First-principles data

With r2SCAN+D3(BJ)-ATM, we obtain for BaCaLaNbO6 (I-4) a highest zone-centre vibration of the computed cell of 776.0 cm⁻¹.
Calculations on Rb2LiTcO4 (I-4) with r2SCAN+D3(BJ) (remark: doubtful) yield a mean electronic relative permittivity of 3.939 and a long-wavelength refractive index (mean over directions) of 1.985.
With DFT (r2SCAN), we obtain for rutile SnO2 (P42/mnm) (+2.4% uniaxial strain along [100], other dimensions held) a mean distance to the nearest neighbour of 2.074 Å, a shortest distance from Sn to its first shell of neighbours of 2.074 Å and a longest distance from Sn to its first shell of neighbours of 2.087 Å.
Calculations on V2Al3 (C2/m) (-2% uniaxial strain along [001]) with DFT-PBEsol (remark: without LO-TO splitting) yield a top optical phonon of 378 cm-1.
With DFT (r2SCAN), we obtain for GaP (Cmc21) a volume of 20 Å³/atom. When GaP (F-43m) is measured, the volume is 20.24 Å³/atom (diffraction).
With DFT (LDA), we obtain for Rb₂PdH₆ (Fm3̄m, no. 225) (uniaxial ε_[110] = +1.6%, ε_⊥ = 0) an energy relative to the unstrained cell of 0.160 meV/atom and a uniaxial stress, positive in tension of 0.455 GPa.
Calculations on MgLu₂GeO₆ (R3̄, no. 148) with PET-OMat-S (machine-learned potential) yield an elastic constant C44 of 64.70 GPa, a Poisson's ratio (Hill average) of 0.234, a longitudinal speed of sound in a polycrystal of 5.304 km/s, a transverse speed of sound in a polycrystal of 3.127 km/s and an elastic Debye temperature of 459.8 K.
Calculations on ordered Hf₀.₅Zr₀.₅Au (P4mm, no. 99) with rev-vdW-DF2 yield a volume of 20 Å³/atom.
With rev-vdW-DF2, we obtain for ZrNiCuAl (F4̄3m, no. 216) (+1.5% equibiaxial strain in (001)) a density of states within about 0.2 eV of the Fermi level of 0.459 states/eV per atom, a mean Fermi velocity of 3.669 10⁵ m/s, an energy relative to the unstrained cell of 2.995 meV/atom and a mean in-plane stress, positive in tension of 2.389 GPa.
Calculations on RhSn₂ (I4/mcm, no. 140) (+1% equibiaxial strain in (001)) with DFT-PBEsol yield a lowest optical phonon at the zone centre (negative if imaginary) of 81.97 cm⁻¹.
Calculations on TaTi₃C₂Si₂ (Pmm2, no. 25) with HISS yield a density of states within about 0.2 eV of the Fermi level of 0.309 states/eV per atom.
Calculations on Cd₂GeTe₄ (I4̄, no. 82) with optB88-vdW (remark: doubtful: the gap is so narrow that the bands may be inverted) yield a mean electron mass of 0.05 m_e.